Computed values

Crystal, Space group, Case, Method, Remark, CBM effective mass [mₑ], measured
orthorhombic Ti₃HfO₈, "Cmmm, No. 65", -, PBE+U, doubtful, 0.92, -
Li2NbBiO6, R3, -, GGA-PBE, -, 0.66, -
monoclinic CrKAs₂O₇, "C2, No. 5", -, GGA-PBEsol, -, 0.71, -
trigonal GaIn₂ScN₄, "P3m1, No. 156", under biaxial strain of -2.4% in the (0001) plane, GLLB-SC, -, 0.19, -
orthorhombic TlYOSe, "Pmm2, No. 25", under biaxial strain of +0.8% in the (010) plane, GGA-PBEsol, -, 0.45, -
trigonal Zn₆S₅Se, "P3m1, No. 156", -, AM05, -, 0.15, -
RbPbI2Br, Pmmm, -, PBE+D3(BJ), -, 0.24, -
MgO (magnesium oxide), -, -, LDA, -, 0.33, -
La2I3Br3, P-6, -, GGA-PBEsol, -, 1.77, -
cubic BaSrTi₂O₆ (BST50), "Fm3̄m, No. 225", -, GGA-PBE, -, 0.59, -
orthorhombic GeSiO₄, "P2₁2₁2, No. 18", -, PBEsol+D3, -, 0.33, -
rhombohedral AlGa₂InO₆, "R3, No. 146", -, GGA-PBE, -, 0.24, -
wurtzite indium phosphide, "P6₃mc, No. 186", under biaxial strain of -1% in the (112̄0) plane, mBJ, -, 0.13, "InP (P63mc): electron mass = 0.078 m_e (nanostructure, along c, magneto-photoluminescence up to 29 T)"
hexagonal boron nitride, -, -, GFN1-xTB (tight binding), -, 0.71, -
rhombohedral Zr₃Ge₃N₈, "R3, No. 146", -, GGA-PBE, -, 0.35, -
orthorhombic Zr₂PbBaO₆, "Amm2, No. 38", "biaxially strained by -3% in the (100) plane, cell otherwise fixed", GLLB-SC, -, 0.77, -